Calculated properties

According to GFN1-xTB (tight binding), carbon (C) (Fmmm) (ε_[100] = +2%, uniaxial) (remark: without LO-TO splitting) has a highest optical phonon frequency at Γ of 1471 cm-1. Measurements on C (Fmmm) find a highest zone-centre phonon of 1584 cm⁻¹ (nanostructure, Raman).
At the PET-OMat-S (machine-learned potential) level, CsLiSe2 (P63/mmc) (remark: without LO-TO splitting) shows a highest optical phonon frequency at Γ of 234 cm-1.
At the EAM (force field) level, L10 NiPt (remark: without LO-TO splitting) shows a highest optical phonon frequency at Γ of 245 cm-1.
According to GFN1-xTB (tight binding), W2Mo2S5Se3 (P3m1) (remark: doubtful: it relaxed to a cell whose proportions differ from the given one's by over 8%; without LO-TO splitting) has a highest optical phonon frequency at Γ of 440 cm-1.
According to MACE-MPA-0 (machine-learned potential), Sr2YInSe5 (Cmc21) (remark: without LO-TO splitting) has a highest optical phonon frequency at Γ of 251 cm-1.
According to PET-OMAD-S (machine-learned potential), Si2GeSn (P3m1) (ε_[1-100] = -1.5%, uniaxial) (remark: without LO-TO splitting) has a highest optical phonon frequency at Γ of 443 cm-1.
At the PBEsol level, A-type yttria (P-3m1) (remark: without LO-TO splitting) shows a highest optical phonon frequency at Γ of 504 cm-1. Measurements on Y2O3 (Ia-3) find a highest zone-centre phonon of 592 cm⁻¹ (powder, Raman).
At the PET-OMat-S (machine-learned potential) level, tetrataenite (NiFe) (+1% equibiaxial strain in (001), other strain components zero) (remark: without LO-TO splitting) shows a highest optical phonon frequency at Γ of 272 cm-1.
At the optB88-vdW level, HfSeS (P-3m1) (+3% equibiaxial strain in (0001)) (remark: without LO-TO splitting) shows a highest optical phonon frequency at Γ of 304 cm-1.
According to PET-OMAD-S (machine-learned potential), B1 calcium sulphide (remark: without LO-TO splitting) has a highest optical phonon frequency at Γ of 229 cm-1. In experiments on it, the highest zone-centre phonon is 232 cm⁻¹ (infrared spectroscopy).
At the MACE-MPA-0 (machine-learned potential) level, Co3Cu3Sn2 (Pmm2) (remark: without LO-TO splitting) shows a highest optical phonon frequency at Γ of 213 cm-1.
According to PBEsol, rock-salt TiN (Fm-3m) (+2% biaxial strain in the (001) plane, other dimensions held) (remark: without LO-TO splitting) has a highest optical phonon frequency at Γ of 527 cm-1.